We ran DFT-r2SCAN on KSr2Au3Bi3 (P63/mcm) and found that its E_form is -0.69 eV/atom.

We ran r²SCAN+D4 on C4H10O3Se3 (P1) and found that its E_form is -0.27 eV/atom.

We ran r²SCAN+D4 on IO3 (P-1) and found that its total magnetic moment per atom is 0.00 μB/atom.

We ran a test of r²SCAN's magnetic order (no splitting calculated) on RuO2F (C2/c) and found that its mean altermagnetic spin-splitting energy calculated with the HSE06 hybrid functional is 0.000 eV.

When LiScS2 (I-42d) is calculated with DFT-HSE06, the total magnetic moment per atom is 0.00 μB/atom.

When ScUS3 (Cmcm) is calculated with DFT-r2SCAN, the total magnetic moment per atom is 0.00 μB/atom.

We ran DFT-r2SCAN on CuZn2GaS4 (Pmn21) and found that its V/N is 19.1 Å³ per atom. When CuZn2GaS4 (I-42m) is measured, the volume is 19.03 Å³/atom (299 K, diffraction).

When Li2ZrN2 (P-3m1) is calculated with DFT-r2SCAN, the crystal density is 4.38 g/cm^3 and the E_coh per atom is 5.00 eV/atom.

When Rb2TlReO6 (Fm-3m) is calculated with DFT-r2SCAN, the total magnetic moment per atom is 0.00 μB/atom.

We ran DFT-r2SCAN on Cs4Pb4Sn5 (I4mm) and found that its E_form is -0.31 eV/atom.

We ran DFT-PBE on LaIrAl (P4/nmm) and found that its E_form is -0.74 eV/atom.

We ran DFT-PBE on UFe2P2 (I4/mmm) and found that its V/N is 13.6 Å³ per atom.

When CePt (Pm-3m) is calculated with DFT-PBE, the largest local moment is 0.80 μ_B, the magnetization is 0.24 T, the abs(P(EF)) is 71 % and the energy by which FM order is favored over the best competing order is 19 meV per magnetic atom.

When GaBS3 (Cc) is calculated with HSEsol, the V/N is 16.9 Å³ per atom.

We ran DFT-r2SCAN on orthorhombic Ba2In2O5 and found that its bulk modulus is 103 GPa.

We ran DFT-r2SCAN on SrIrSi (P213) and found that its crystal density is 7.52 g/cm^3, its E_coh per atom is 5.32 eV/atom and its total density of states (TDOS) at EF is 0.70 per eV per atom.

We ran r²SCAN+rVV10 on Pt2CuZn (I4/mmm) and found that its crystal density is 15.83 g/cm^3, its E_hull (compound itself excluded from the hull) is -8 meV per atom, its E_coh per atom is 4.93 eV/atom and its total density of states (TDOS) at EF is 0.35 per eV per atom.

We ran DFT-r2SCAN on ZnMn2N2 (P63/mmc) and found that its calculated Eg (direct) is 0.85 eV.

We ran DFT-r2SCAN on Li5CuSe3 (Imm2) and found that its calculated Eg (direct) is 2.38 eV.

When WMn2Co4Ge (P4/mmm) is calculated with DFT-r2SCAN, the largest local moment is 3.46 μ_B, the magnetization is 1.42 T, the abs(P(EF)) is 92 % and the energy by which FM order is favored over the best competing order is 152 meV per magnetic atom.

When LiBeCl3 (C2) is calculated with DFT-r2SCAN, the crystal density is 1.92 g/cm^3, the E_hull (compound itself excluded from the hull) is 41 meV per atom and the E_coh per atom is 3.64 eV/atom.

We ran DFT-r2SCAN on ScNi2H6 (P6/mmm) (no spin) and found that its crystal density is 4.54 g/cm^3, its E_coh per atom is 3.34 eV/atom and its total density of states (TDOS) at EF is 0.09 per eV per atom.

When KMgBr3 (R3m) is calculated with G0W0@r²SCAN, the calculated difference between the direct and fundamental G0W0 band gaps without excitonic effects is 0.21 eV.

We ran DFT-PBE on Pr2Mo2Si4C (Cmmm) and found that its crystal density is 6.19 g/cm^3, its E_hull (compound itself excluded from the hull) is 20 meV per atom and its total density of states (TDOS) at EF is 0.52 per eV per atom.